Simulation summary

[DFT-r2SCAN] ilmenite-type CuVO₃ (space group R3̄, No. 148), at 300 K: third-order anharmonic force in classically sampled thermal configurations as a percent of the harmonic force = 16, % of heat-carrying phonon scattering from 4ph processes = 18, percent of lattice heat conduction due to interband phonon tunneling = 13
[DFT-r2SCAN] orthorhombic MgHgS₂ (space group Pmc2₁, No. 26), at 300 K: frequency at 50% cumulative lattice thermal conductivity for 100 nm grains = 96 cm^-1, frequency at 90% cumulative lattice thermal conductivity for 100 nm grains = 192 cm^-1
[DFT-r2SCAN] tetragonal LaRh₂B₂C (space group I4/mmm, No. 139): a-axis resistivity at 300 K = 14 μΩ cm, electrical resistivity along the c axis at 300 K = 23 μΩ cm
[r2SCAN+U] Sr2CoIrO6 (space group P-1) (remark: without LO-TO splitting): ω_max(Γ) = 733 cm^-1
[HSE06 with spin–orbit coupling] monoclinic thorium triselenide (space group P2₁/m, No. 11), p-type conduction: thermoelectric power at 600 K and a carrier density of 1e+18 cm⁻³ = 741 μV/K, thermoelectric power at 600 K and a carrier density of 1e+19 cm⁻³ = 542 μV/K, thermoelectric power at 600 K and a carrier density of 1e+20 cm⁻³ = 344 μV/K, thermoelectric power at 600 K and a carrier density of 1e+21 cm⁻³ = 150 μV/K
[HSE06 with spin–orbit coupling] rhombohedral SrMg(SO₄)₂ (space group R3̄, No. 148), negative charge carriers (e⁻): maximum power factor per unit relaxation time (PF/τ) for Seebeck magnitudes ≥ 100 μV/K at 900 K = 15 ×10¹⁰ W/(m K² s)
[DFT-HSE06] orthorhombic bismuth chromite: high-frequency relative permittivity = 6.53, refractive index n = 2.55, birefringence magnitude = 0.037, below-gap reflectance = 0.191, clamped-ion polarisability = 9.02 Å³ per formula unit
[r2SCAN+U] orthorhombic AgMnPdO₄ (space group Imma, No. 74), at 600 K: lattice contribution to the thermal conductivity = 2.5 W/(m·K), monoisotopic lattice thermal conductivity = 2.5 W/(m·K), phonon thermal conductivity for a grain size of 100 nm = 2.2 W/(m·K), lattice thermal diffusivity α_L = 0.77 mm²/s, isochoric heat capacity Cv = 3.20 MJ/(m³ K), anharmonic phonon line width in % of frequency (heat-capacity-weighted average) = 4.3
[DFT-r2SCAN] YMn2Ge2 (space group I4/mmm): thermal expansion coefficient along the a axis at 300 K = 12.9 ppm/K, thermal expansion coefficient along the b axis at 300 K = 12.9 ppm/K, lattice thermal expansion coefficient (1/c)(dc/dT) at 300 K = 14.6 ppm/K
[r2SCAN with spin–orbit coupling] monoclinic Ag₂HgSnSeS₃ (space group Cm, No. 8) (remark: The undoped crystal's own electrons and holes change the coefficient by 10 μV/K or more up to 10¹⁸ per cm³ at 300 K, up to 10¹⁹ at 600 K and up to 10²⁰ at 900 K, and the second set's often at heavier doping and lower temperature too. Those values, of which some even have their sign reversed, hang on the gap, and on giving electrons and holes the same relaxation time. r2SCAN usually makes a gap too narrow. HSE06 gives these bands a gap of 0.83 eV): S_undoped(300 K) = -266 μV/K, S_undoped(600 K) = -137 μV/K, S_undoped(900 K) = -98 μV/K
[r2SCAN with spin–orbit coupling] monoclinic La₄N₂S₃ (space group C2/m, No. 12), p-type conduction: maximum power factor per unit relaxation time (PF/τ) for Seebeck magnitudes ≥ 100 μV/K at 300 K = 9.3 ×10¹⁰ W/(m K² s)
[r2SCAN with spin–orbit coupling] tetragonal Ba₈As₅F (space group I4̄, No. 82), p-type conduction (remark: The undoped crystal's own electrons and holes change the coefficient by 10 μV/K or more up to 10¹⁸ per cm³ at 900 K, and the second set's often at heavier doping and lower temperature too. Those values hang on the gap, and on giving electrons and holes the same relaxation time. r2SCAN usually makes a gap too narrow. HSE06 gives these bands a gap of 1.40 eV): maximum S²σ/τ at 300 K = 6.1 ×10¹⁰ W/(m K² s), maximum S²σ/τ at 600 K = 12 ×10¹⁰ W/(m K² s), maximum S²σ/τ at 900 K = 14 ×10¹⁰ W/(m K² s)
[PBEsol with spin–orbit coupling] Sc4Bi3Se (space group Cmmm): ρ(300 K) = 36 μΩ cm
[DFT-r2SCAN] orthorhombic gallium sesquisulfide (space group Imm2, No. 44) (remark: without LO-TO splitting): ω_max(Γ) = 406 cm^-1; vs lab value: Ga2S3 (Cc): highest zone-centre phonon 411 cm⁻¹ (powder, infrared spectroscopy)
[r2SCAN+rVV10 and r2SCAN] tetragonal CuAlGeTe₄ (space group I4̄, No. 82): frequency of the strongest IR mode = 317 cm^-1, integrated intensity of the strongest infrared absorption band = 442 km/mol, total infrared absorption intensity = 1131 km/mol, highest polar LO phonon frequency = 325 cm^-1
[r2SCAN+U] MnFeSi2O6 (space group C2/c): ω_max = 1094 cm^-1, highest Γ-point LO phonon wavenumber = 1094 cm^-1, phonon band center = 457 cm^-1, Debye temperature from the first moment of the phonon density of states = 876 K, largest phonon DOS gap = 93 cm^-1, zero-point energy (ZPE) = 84.9 meV/atom
[HSE06 with spin–orbit coupling] tetragonal MgCuAs (space group P4/nmm, No. 129), p-type conduction: thermoelectric power at 600 K and a carrier density of 1e+18 cm⁻³ = 123 μV/K, thermoelectric power at 600 K and a carrier density of 1e+19 cm⁻³ = 237 μV/K, thermoelectric power at 600 K and a carrier density of 1e+20 cm⁻³ = 163 μV/K, thermoelectric power at 600 K and a carrier density of 1e+21 cm⁻³ = 46 μV/K
[r2SCAN+U] tetragonal MgFeCrO₄ (space group P4₁22, No. 91): average frequency weighted by the Mg partial VDOS = 346 cm^-1, average frequency weighted by the Fe partial VDOS = 246 cm^-1, average frequency weighted by the Cr partial VDOS = 318 cm^-1, average frequency weighted by the O partial VDOS = 464 cm^-1
[r2SCAN with spin–orbit coupling] orthorhombic SrSnS₃ (space group Pnma, No. 62) (remark: The undoped crystal's own electrons and holes change the coefficient by 10 μV/K or more up to 10¹⁸ per cm³ at 900 K, and the second set's often at heavier doping and lower temperature too. Those values hang on the gap, and on giving electrons and holes the same relaxation time. r2SCAN usually makes a gap too narrow. HSE06 gives these bands a gap of 1.61 eV): electrical conductivity per relaxation time σ/τ of the undoped material at 600 K = 0.00024 ×10¹⁸ per Ω m s, electrical conductivity per relaxation time σ/τ of the undoped material at 900 K = 0.015 ×10¹⁸ per Ω m s
[DFT-r2SCAN] monoclinic Cu₂HfTe₂Se (space group C2/m, No. 12), at 600 K: single-grain lattice thermal conductivity κ_l (a axis, 100 nm grain) = 0.73 W/(m·K), b-axis lattice thermal conductivity of a single 100 nm grain = 1.3 W/(m·K), phonon thermal conductivity in the c direction inside one 100 nm grain = 0.56 W/(m·K)
[HSE06 with spin–orbit coupling] SrY2S4 (space group Cmcm), electrons: thermoelectric power at 300 K and a carrier density of 1e+18 cm⁻³ = -435 μV/K, thermoelectric power at 300 K and a carrier density of 1e+19 cm⁻³ = -242 μV/K, thermoelectric power at 300 K and a carrier density of 1e+20 cm⁻³ = -85 μV/K, thermoelectric power at 300 K and a carrier density of 1e+21 cm⁻³ = -19 μV/K
[DFT-r2SCAN] trigonal SrPdAsO₆ (space group P312, No. 149): root-mean-square displacement of Sr along one axis at 298 K = 0.090 Å, root-mean-square displacement of Pd along one axis at 298 K = 0.066 Å, root-mean-square displacement of As along one axis at 298 K = 0.071 Å, root-mean-square displacement of O along one axis at 298 K = 0.089 Å
[HSE06 with spin–orbit coupling] trigonal AgSbTeO₆ (space group P3̄1c, No. 163), p-type conduction: thermoelectric power at 900 K and a carrier density of 1e+18 cm⁻³ = 831 μV/K, thermoelectric power at 900 K and a carrier density of 1e+19 cm⁻³ = 633 μV/K, thermoelectric power at 900 K and a carrier density of 1e+20 cm⁻³ = 434 μV/K, thermoelectric power at 900 K and a carrier density of 1e+21 cm⁻³ = 233 μV/K
[PBEsol with spin–orbit coupling] tetragonal TiPt₅Ga (space group P4/mmm, No. 123): phonon cutoff energy = 34 meV
[DFT-r2SCAN] orthorhombic YGe₂ (space group Cmmm, No. 65): ω_max = 241 cm^-1, phonon band center = 136 cm^-1, Debye temperature from the first moment of the phonon density of states = 260 K, largest phonon DOS gap = 0 cm^-1, zero-point energy (ZPE) = 25.3 meV/atom, specific heat at constant volume at 298 K = 0.307 J/(g K)
[r2SCAN+U] rhombohedral RbV(SO₄)₂ (space group R3̄, No. 148) (remark: without LO-TO splitting): ω_max(Γ) = 1278 cm^-1
[r2SCAN+U] hexagonal Ba₃Fe₂RhO₉ (space group P6₃mc, No. 186): rms displacement of Ba along c at 298 K = 0.086 Å, rms displacement of Ba perpendicular to c at 298 K = 0.078 Å, rms displacement of Fe along c at 298 K = 0.065 Å, rms displacement of Fe perpendicular to c at 298 K = 0.068 Å, rms displacement of Rh along c at 298 K = 0.057 Å, rms displacement of Rh perpendicular to c at 298 K = 0.060 Å
[r2SCAN with spin–orbit coupling] monoclinic silver metaborate (space group Cc, No. 9): intrinsic charge-carrier density (n_i, 900 K) = 4e+15 cm^-3
[HSE06 with spin–orbit coupling] orthorhombic BaLaAuTe₃ (space group Cmcm, No. 63): electrical conductivity per relaxation time σ/τ of the undoped material at 600 K = 4.5e-05 ×10¹⁸ per Ω m s, electrical conductivity per relaxation time σ/τ of the undoped material at 900 K = 0.0036 ×10¹⁸ per Ω m s
[r2SCAN+U] orthorhombic TiVO₄ (space group Pmn2₁, No. 31), at 300 K: median mean free path of heat carriers = 33 nm, median group velocity v_g of the heat carriers = 3.9 km s⁻¹, median lifetime of heat-carrying phonons = 7.4 ps
[DFT-r2SCAN] tetragonal NdMnSbO (space group P4/nmm, No. 129): rms displacement of O along c at 298 K = 0.100 Å, rms displacement of O perpendicular to c at 298 K = 0.077 Å
[r2SCAN with spin–orbit coupling] monoclinic Cd₂Sn₂SbP₃ (space group C2, No. 5), p-type conduction (remark: The undoped crystal's own electrons and holes change the coefficient by 10 μV/K or more up to 10¹⁸ per cm³ at 600 K and up to 10¹⁹ at 900 K, and the second set's often at heavier doping and lower temperature too. Those values, of which some even have their sign reversed, hang on the gap, and on giving electrons and holes the same relaxation time. r2SCAN usually makes a gap too narrow. HSE06 gives these bands a gap of 0.79 eV): thermoelectric power at 600 K and a carrier density of 1e+18 cm⁻³ = 505 μV/K, thermoelectric power at 600 K and a carrier density of 1e+19 cm⁻³ = 377 μV/K, thermoelectric power at 600 K and a carrier density of 1e+20 cm⁻³ = 206 μV/K, thermoelectric power at 600 K and a carrier density of 1e+21 cm⁻³ = 90 μV/K